Simulation summary

According to GFN1-xTB (tight binding), HfSi5N8 (space group Pm) (remark: without LO-TO splitting) has a highest optical phonon frequency at Γ of 964 cm^-1.

At the PBE level, Cd2SbCl (space group P3m1) (remark: without LO-TO splitting) shows a highest optical phonon frequency at Γ of 164 cm^-1.

At the PBEsol level, willemite-II Si3N4 (space group I-43d) (-1% biaxial strain in the (001) plane) (remark: without LO-TO splitting) shows a highest optical phonon frequency at Γ of 932 cm^-1. When unstrained Si3N4 (P63/m) is measured, the highest zone-centre phonon is 1047 cm⁻¹ (Raman).

According to GFN1-xTB (tight binding), SnSi5 (space group I-4m2) (remark: without LO-TO splitting) has a highest optical phonon frequency at Γ of 454 cm^-1.

At the PBE level, ordered CoGa0.5Al0.5 (space group P4/mmm) (remark: without LO-TO splitting) shows a highest optical phonon frequency at Γ of 355 cm^-1.

At the PBE level, GaAlN2 (space group P3m1) (+1.5% biaxial strain in the (0001) plane) (remark: without LO-TO splitting) shows a highest optical phonon frequency at Γ of 674 cm^-1.

According to SevenNet-l3i5 (machine-learned potential), Ca2ZrHfO6 (space group I4/m) (remark: without LO-TO splitting) has a highest optical phonon frequency at Γ of 815 cm^-1.

At the PBEsol level, CuAlS2 (copper aluminium disulphide) (space group P6_3/mmc) (remark: without LO-TO splitting) shows a highest optical phonon frequency at Γ of 498 cm^-1. In the lab, CuAlS2 (I-42d) shows a highest zone-centre phonon of 446 cm⁻¹ (single crystal, 300 K, Raman scattering).

At the PET-MAD-S 1.6 (machine-learned potential) level, ordered Zr0.5Ti0.5N (space group P-6m2) ((0001) in-plane biaxial strain of +1.5%, no out-of-plane cell relaxation) (remark: without LO-TO splitting) shows a highest optical phonon frequency at Γ of 655 cm^-1.

At the rigid-ion Morse (force field) level, MgZn2O3 (space group P3m1) (biaxially strained by -1% in the (0001) plane) (remark: without LO-TO splitting) shows a highest optical phonon frequency at Γ of 706 cm^-1.

At the PET-OMat-S (machine-learned potential) level, TlGeI3 (space group P21/m) (remark: without LO-TO splitting) shows a highest optical phonon frequency at Γ of 138 cm^-1.

According to PET-OMat-S+D3(BJ) (machine-learned potential), InGaSe2 (space group R3m) (remark: without LO-TO splitting) has a highest optical phonon frequency at Γ of 260 cm^-1.

At the PET-OMat-S (machine-learned potential) level, SnSi2Ge3 (space group I-4m2) (biaxially strained by +3% in the (001) plane) (remark: without LO-TO splitting) shows a highest optical phonon frequency at Γ of 354 cm^-1.

According to PBE, ZrNbC2 (space group P-6m2) (remark: without LO-TO splitting) has a highest optical phonon frequency at Γ of 638 cm^-1.

At the SevenNet-0 (machine-learned potential) level, PbSiGe2 (space group R3m) (remark: doubtful: it relaxed to a cell whose proportions differ from the given one's by over 8%; without LO-TO splitting) shows a highest optical phonon frequency at Γ of 336 cm^-1.

At the PBE level, L12 Au3Cu ((001) in-plane biaxial strain of +1.5%, no out-of-plane cell relaxation) (remark: without LO-TO splitting) shows a highest optical phonon frequency at Γ of 140 cm^-1.

At the PBE+D3 level, BaLi2 (space group P6/mmm) (remark: without LO-TO splitting) shows a highest optical phonon frequency at Γ of 266 cm^-1.

At the PET-OMAD-S+D3(BJ) (machine-learned potential) level, Y2In3Al2N7 (space group R3m) (remark: without LO-TO splitting) shows a highest optical phonon frequency at Γ of 652 cm^-1.

At the r2SCAN level, MgGeNBi (space group P3m1) (remark: without LO-TO splitting) shows a highest optical phonon frequency at Γ of 648 cm^-1.

At the PET-OMat-S (machine-learned potential) level, Ga3P2As (space group P3m1) (+1.5% uniaxial strain along [0001]) (remark: without LO-TO splitting) shows a highest optical phonon frequency at Γ of 346 cm^-1.

At the r2SCAN level, SiC (carborundum) (space group R-3m) (remark: without LO-TO splitting) shows a highest optical phonon frequency at Γ of 878 cm^-1. As measured, SiC (3-layer polytype, F-43m) has a highest zone-centre phonon of 795 cm⁻¹ (Raman).

At the r2SCAN level, Tl2SiF6 (thallium fluorosilicate) (space group Fm-3m) (remark: without LO-TO splitting) shows a highest optical phonon frequency at Γ of 714 cm^-1. As measured, it has a highest zone-centre phonon of 690 cm⁻¹ (powder, ATR infrared spectroscopy).

According to MACE-MPA-0 (machine-learned potential), In4Ga2P3As3 (space group Cm) (remark: without LO-TO splitting) has a highest optical phonon frequency at Γ of 334 cm^-1.

At the MACE-MPA-0 (machine-learned potential) level, CuCo (space group R-3m) (remark: without LO-TO splitting) shows a highest optical phonon frequency at Γ of 251 cm^-1.

At the r2SCAN level, KYS2 (space group R-3m) (biaxially strained by +3% in the (0001) plane) (remark: without LO-TO splitting) shows a highest optical phonon frequency at Γ of 259 cm^-1.

At the EAM (force field) level, Fe2Co3Ni3 (space group P-4m2) (remark: without LO-TO splitting) shows a highest optical phonon frequency at Γ of 310 cm^-1.

According to r2SCAN, alpha-elemental tin (remark: without LO-TO splitting) has a highest optical phonon frequency at Γ of 189 cm^-1. As measured, Sn (alpha (diamond cubic), Fd-3m) has a highest zone-centre phonon of 196.7 cm⁻¹ (film, 300 K, Raman mapping).

At the PBE level, a two-dimensional crystal of SnI2 (stannous iodide) (using the PbI2 cell parameters) (remark: without LO-TO splitting) shows a highest optical phonon frequency at Γ of 133 cm^-1.

At the MACE-MPA-0 (machine-learned potential) level, YSc2InN4 (space group I-4m2) (remark: without LO-TO splitting) shows a highest optical phonon frequency at Γ of 491 cm^-1.

At the PBE level, In2LiGe (space group F-43m) (remark: without LO-TO splitting) shows a highest optical phonon frequency at Γ of 201 cm^-1.

According to CHGNet 0.3.0 (machine-learned potential), hexagonal close-packed lanthanum metal (remark: without LO-TO splitting) has a highest optical phonon frequency at Γ of 53 cm^-1.

According to CHGNet 0.3.0 (machine-learned potential), ThPt2Si2 (space group P4/nmm) (remark: without LO-TO splitting) has a highest optical phonon frequency at Γ of 301 cm^-1.